DFT results

| crystal | space group | system | method | remark | volume per atom [A^3/atom] | experimental value |
|---|---|---|---|---|---|---|
| CdMg3O4 | Cm | - | DFT (PBEsol) | - | 12.9 | - |
| Li2H2SeO5 | P2_1 | - | MACE-MPA-0 (machine-learned potential) | - | 12.0 | volume 11.30 Å³/atom (293 K, diffraction) |
| Mg2GeHgO4 | R3m | - | PBE+D3(BJ) | - | 12.5 | - |
| AuInCl4 | C2/m | - | DFT (LDA) | - | 23.5 | - |
| CaCuSnO4 | I4mm | P = 6 GPa | DFT (PBE) | - | 11.6 | - |
| TaWS2Se2 | P3m1 | - | rev-vdW-DF2 | - | 19.9 | - |
| SrSnHf2O6 | P4/mmm | - | vdW-DF-C09 | - | 13.9 | - |
| Co3O4 | Fd-3m | -0.75% equibiaxial strain in (111) | SevenNet-l3i5 (machine-learned potential) | not the ground state | 9.6 | unstrained Co3O4 (Fd-3m): volume 9.43 Å³/atom (301 K, diffraction) |
| B2NP | P-6m2 | P = 6 GPa | GFN1-xTB (tight binding) | doubtful: it relaxed to a cell whose proportions differ from the given one's by over 8% | 10.5 | - |
| cubic CsO4Cl | - | +1% axial strain in the [110] direction | DFT (PBE) | - | 22.1 | unstrained CsO4Cl (F-43m): volume 21.01 Å³/atom (diffraction) |
| TeCl2 | P4_2/mnm | - | r2SCAN+D3(BJ) | doubtful | 39.0 | - |
| Si2Bi2O | I4/mmm | - | DFT (PBE) | - | 30.7 | - |
| NaMgF3 | Cmcm | - | SevenNet-l3i5 (machine-learned potential) | - | 11.4 | NaMgF3 (Pnma): volume 11.15 Å³/atom (25 K, diffraction) |
| ordered Cd0.2Hg0.8Se | I-4m2 | - | Stillinger-Weber (force field) | - | 28.1 | - |
| AlB3N4 | Pmm2 | P = 1 GPa | DFT (LDA) | - | 9.7 | - |
| ordered Hg0.5Zn0.5Se | P3m1 | +2% axial strain in the [0001] direction | SevenNet-l3i5 (machine-learned potential) | - | 27.4 | - |